Formula	Space group	System	Method	Remark	Result	expt.
tetragonal In4BaSi3	P4/mmm	-	PET-MAD-S 1.6 (machine-learned potential)	doubtful: it relaxed to a cell whose proportions differ from the given one's by over 8%	ΔHf 0.00 eV atom⁻¹	-
cubic BaTiO3	Pm-3m	-	GGA-PBE	-	ΔHf -3.06 eV atom⁻¹	BaTiO3 (P4mm): formation enthalpy = -1660 kJ/mol (298 K, Barin's thermochemical tables)
ordered Mo0.5W0.5S1.5Se0.5	-	freestanding sheet	GGA-PBEsol	-	⟨dNN⟩ 2.414 Å; height difference Δz between the highest and lowest atoms 3.282 Å; length of lattice vector a 3.174 Å; b-axis length 5.495 Å; ⟨d⟩ from the Mo site to its 6 NNs 2.435 Å	-
orthorhombic ordered Ge0.25Si0.75	Pmn21	-	GW (G0W0 from PBE)	-	computed minimum direct band gap 1.079 eV	-